crystal  symmetry  measured  theory  volume [Å³/atom]
Zn  Cmcm  Zn (P63/mmc): volume 15.21 Å³/atom (diffraction)  GGA-PBEsol  14.2
nickel germanide Ni2Ge  P63/mmc, No. 194  -  MACE-MPA-0 (machine-learned potential)  11.9
romarchite (SnO)  -  volume 17.46 Å³/atom (diffraction)  optB88-vdW  19.7
ordered In0.75Al0.25N  P3m1, No. 156  -  BLYP  15.2
titanium niobium carbide TiNbC  P3m1, No. 156  -  PET-OMAD-S (machine-learned potential)  13.3
tin fluoride SnF2  P41212, No. 92  SnF2 (P212121): volume 18.11 Å³/atom (diffraction)  GGA-PBE  19.7
K2PtC2  P-3m1  -  r²SCAN  23.8
zinc-blende BP  F-43m  volume 11.77 Å³/atom (diffraction)  GGA-PBE  11.7
tantalum niobium tungsten sulfide TaNbWS6  Cm, No. 8  -  PBE+D3(BJ)  18.1
InAlNSb  R3m, No. 160  -  GGA-PBE  22.7
AgAuRe2O8  I-4  -  GGA-PBEsol  13.5
Rb2S3  Cmc21  volume 30.28 Å³/atom (diffraction)  PET-OMAD-S (machine-learned potential)  29.2